Computed values

crystal & space group & system & method & remark & result & measured \\
\hline
BaAl2SnO6 & I-42m, No. 121 & - & revPBE & - & mean electron effective mass 0.26 electron masses & - \\
LaYO3 & P3m1 & +2% biaxial strain in the (0001) plane & PBE & - & energy relative to the unstrained cell 8.850 meV/atom; mean in-plane stress, positive in tension 4.546 GPa & - \\
ZnSnO2 & P4mm & - & LDA & - & formation energy -1.25 eV per atom & - \\
HfPtSi & F-43m, No. 216 & - & PET-OMat-S+D3(BJ) (machine-learned potential) & - & volume 18.4 Å³ per atom & HfPtSi (Pnma): volume 15.91 Å³/atom (diffraction) \\
BaCaTi2O6 & Fm-3m, No. 225 & (111)-plane biaxial strain: -1.5% & optB88-vdW & doubtful: the result may have an error that comes from the set-up or the analysis & mean electron effective mass 0.55 electron masses & - \\
Mg2PCl & R3m & -1.2% biaxial strain in the (0001) plane & PBE & - & strain normal to the (0001) plane 1.333 % & - \\
Mg3Zn3S5Se & P3m1, No. 156 & - & PBEsol+U & - & calculated band gap 2.08 eV & - \\
Pb3Ge2Se5 & R-3m & at 2 GPa & PBE & - & volume 26.1 Å³ per atom & - \\